Formula, Functional, Volume [A^3/atom], lab value
B19 PtTi, PET-OMAD-S (machine-learned potential), 15.1, PtTi (Pm-3m): volume = 16.26 Å³/atom (diffraction)